* AlHf2NbO8 (I-4): DFT-r2SCAN formation energy per atom -3.41 eV per atom
* Cd1 Cs4 F12 Ni3 (R-3m), +3.6% biaxial strain in the (0001) plane: LAK magnetization M 0.30 μB per atom
* Pt3PdSi4 (Pm), +3.6% shear strain between [001] and [100]: WC computed bandgap 0.00 eV
* Mo3 Ru5 (Pmm2), -3% biaxial strain in the (001) plane: DFT-r2SCAN D(E) averaged from about 0.2 eV below to about 0.2 eV above E_F 0.958 states/eV per atom, strain energy 45.41 meV/atom, direction-averaged in-plane stress σ_ip (positive for tension) -17.35 GPa
* L12 ScAl3 (Pm-3m), +1.5% biaxial strain in the (001) plane, other dimensions held: DFT (LDA) D(E) averaged from about 0.2 eV below to about 0.2 eV above E_F 0.352 states/eV per atom, average band velocity magnitude at E_F 6.754 10⁵ m/s
* Hf1 O4 W1 (Pc), +2.4% shear strain between [001] and [010]: DFT-PBEsol D(E) averaged from about 0.4 eV below to about 0.4 eV above E_F 0.336 states/eV per atom, strain energy 2.533 meV/atom, shearing stress (τ) 3.116 GPa
* Zn2SiO4 phase II, +6.75% shear strain between [110] and [001]: DFT-PBE mean distance to the closest neighbouring atom 1.745 Å, shortest bond length from Zn to its first coordination sphere 1.967 Å, maximum distance from Zn to its first-shell neighbors 2.039 Å
* cubic RbCdF3 (Pm-3m), +2.25% shear strain between [001] and [110]: HSE06@PBE computed bandgap 5.13 eV
* ordered Zr0.5Hf0.5O2 (R-3m), on the lattice of ZrTiO4: MACE-MPA-0 (machine-learned potential) bulk modulus 326 GPa
* Fe4 Hg1 Pb1 (P-6m2), on the lattice of Ru4HgPb: DFT-PBEsol mean distance to the closest neighbouring atom 2.626 Å, average distance from the Fe site to its first coordination shell 2.804 Å
* Mg1 O4 Sn3, 2D form: HSE06@PBE (remark: doubtful) conduction band minimum below the vacuum level 2.52 eV
* wurtzite GaSb (P63mc): DFT-PBEsol (remark: doubtful) G_Hill 27.35 GPa, VRH-averaged elastic modulus E 69.37 GPa, elastic stiffness c11 89.49 GPa, elastic stiffness c12 38.11 GPa, elastic stiffness c13 21.16 GPa, elastic stiffness c33 108.7 GPa [observed: GaSb (F-43m): shear modulus = 34.2 GPa (isotropic average of measured elastic constants), Young's modulus = 85 GPa (polycrystal, 298 K)]